Simulation summary

| Compound | Space group | System | Method | Remark | Result | expt. |
|---|---|---|---|---|---|---|
| TaNbC2 | Pmm2 | - | PET-OMAD-S (machine-learned potential) | - | volume 11.3 Å³ per atom | - |
| HfTiCSi | R3m | +3% isotropic strain within the (0001) plane | r2SCAN | - | density of states within about 0.2 eV of the Fermi level 0.435 states/eV per atom; mean Fermi velocity 4.760 10⁵ m/s; mean in-plane stress, positive in tension 6.919 GPa | - |
| Mg3NiO4 | Pm-3m | - | LDA | - | magnetic moment 0.00 μB per atom | - |
| NaGa4 | I4/mmm | -2.4% isotropic strain within the (001) plane | MACE-MPA-0 (machine-learned potential) | - | volume 20.3 Å³ per atom | unstrained NaGa4 (I4/mmm): volume = 20.17 Å³/atom (diffraction) |
| Mg4SnSiO8 | P2/m | 12 GPa | PBE | - | lattice constant a 5.040 Å; lattice constant b 2.915 Å; lattice constant c 9.073 Å; density 4.642 g/cm³; mean distance to the nearest neighbour 1.927 Å; shortest distance from Mg to its first shell of neighbours 1.951 Å | - |
| Mo2Se3Te | P3m1 | -0.8% isotropic strain within the (0001) plane | PBE+D3(BJ) | - | lattice constant a 3.305 Å; lattice constant c 13.01 Å; density 7.511 g/cm³; mean distance to the nearest neighbour 2.557 Å; shortest distance from Mo to its first shell of neighbours 2.522 Å; longest distance from Mo to its first shell of neighbours 2.700 Å | - |
| Fe7CoPdNi5 | P4mm | - | WC | - | magnetic moment 1.64 μB per atom | - |
| In3ScO6 | R3 | - | PBEsol | - | theoretical band gap 1.91 eV | - |
| KLiTe | P4/nmm | under biaxial strain of +2% in the (001) plane, other dimensions fixed | PBE | - | energy relative to the unstrained cell 2.720 meV/atom; mean in-plane stress, positive in tension 0.864 GPa | - |
| LiLu2Pt | Fm-3m | +1.6% strain along the [001] axis, no transverse cell relaxation | SevenNet-l3i5 (machine-learned potential) | - | energy relative to the unstrained cell 1.753 meV/atom; uniaxial stress, positive in tension 1.706 GPa | - |
| W2CoNi | P4/mmm | - | revPBE | not the ground state | magnetic moment 0.19 μB per atom | - |
| WZ AlAs | - | ε_[11-20] = -2.4%, uniaxial | PBEsol | - | volume 22.6 Å³ per atom | unstrained AlAs (F-43m): volume = 22.67 Å³/atom (diffraction) |
| MgTiCl3 | Cmcm | - | PBEsol | - | magnetic moment 0.59 μB per atom | - |
| tsumoite (BiTe) | - | -2% isotropic strain within the (0001) plane | GFN1-xTB (tight binding) | - | energy relative to the unstrained cell 3.954 meV/atom; mean in-plane stress, positive in tension -1.023 GPa | - |
| VNb2CN2 | Immm | - | PBE | doubtful | volume 10.3 Å³ per atom | - |
| In3Cu5O4 | Cm | -2% isotropic strain within the (010) plane | SevenNet-0 (machine-learned potential) | - | volume 15.9 Å³ per atom | - |
| MnCoAl2 | P4/mmm | - | PBEsol | - | lattice constant a 4.075 Å; lattice constant c 2.835 Å; density 5.921 g/cm³; mean distance to the nearest neighbour 2.482 Å; shortest distance from Al to its first shell of neighbours 2.482 Å; longest distance from Al to its first shell of neighbours 2.482 Å | - |
| SrFe2P2 | I4/mmm | - | PW91 | - | theoretical band gap 0.00 eV | band gap = 0 eV (a metal, no gap) |
| layered perovskite KLaTiO4 | - | 7.5 GPa | AM05 | - | theoretical smallest direct gap 2.697 eV | KLaTiO4 (P4/nmm) at ambient pressure: band gap = 4.09 eV (powder) |
| Ni2CuSn | Fm-3m | +1.2% uniaxial strain along [111] | PET-MAD-S 1.6 (machine-learned potential) | - | energy relative to the unstrained cell 1.256 meV/atom; uniaxial stress, positive in tension 2.525 GPa | - |
| Ge2SiN4 | Pm | +1% biaxial strain in the (001) plane | PBEsol | - | longest distance from N to its first shell of neighbours 1.879 Å; strain normal to the (001) plane -0.807 % | - |
| simple cubic Sn | - | - | PBE | - | mean Fermi velocity 13.07 10⁵ m/s | - |
| cubic Cs3AlF6 | - | ε_[111] = +1%, uniaxial | PBE | - | energy relative to the unstrained cell -0.066 meV/atom; uniaxial stress, positive in tension 0.075 GPa | - |
| LiOsO3 | R-3c | -3% isotropic strain within the (0001) plane | r2SCAN | - | strain normal to the (0001) plane 3.688 % | - |
| CdZnSe2 | R3m | - | PBE0@PBE | - | theoretical smallest direct gap 2.318 eV | CdZnSe2 (alloy, F-43m): band gap = 2.1 eV (experimental value quoted from Adachi's 2009 compilation) |
| Sn5Ge3C2 | Cm | - | PBE | - | formation energy 0.54 eV per atom | - |
| Cd3F2Br2Cl2 | Fmmm | ε_[001] = +0.5%, uniaxial | PBE | - | longest distance from F to its first shell of neighbours 2.155 Å; mean transverse strain -0.129 % | - |
| Sn3GeS4Se4 | P-3m1 | - | PET-OMAD-S+D3(BJ) (machine-learned potential) | - | shear modulus (Hill average) 22.76 GPa; Young's modulus (Hill average) 58.16 GPa; elastic constant C11 115.9 GPa; elastic constant C12 42.29 GPa; elastic constant C13 26.40 GPa; elastic constant C33 38.15 GPa | - |
| Mg6O5S | P2/m | -0.75% uniaxial strain along [010] | MACE-MPA-0 (machine-learned potential) | - | volume 10.9 Å³ per atom | - |
| hexagonal TiB2 | - | - | LDA | - | elastic constant C33 495.1 GPa; elastic constant C44 286.2 GPa; Poisson's ratio (Hill average) 0.127; longitudinal speed of sound in a polycrystal 11.79 km/s; transverse speed of sound in a polycrystal 7.706 km/s; elastic Debye temperature 1246 K | C33 = 432 GPa (single crystal, dynamic resonance), C44 = 260 GPa (single crystal, dynamic resonance), Poisson's ratio = 0.11 (AlB2 type), longitudinal speed of sound = 11.21 km/s (ceramic, hot pressed, 98.5% TiB2, zero void fraction), transverse speed of sound = 7431 m/s, or 7.431 km/s (ceramic), Debye temperature = 1217 K (from elastic constants, resonant ultrasound spectroscopy) |
| Al4PAs2Sb | Pm | - | PBEsol | - | shortest distance from P to its first shell of neighbours 2.359 Å; longest distance from P to its first shell of neighbours 2.408 Å | - |
| InAuO | Cmme | - | SevenNet-l3i5 (machine-learned potential) | - | highest zone-centre vibration of the computed cell 528.3 cm⁻¹ | - |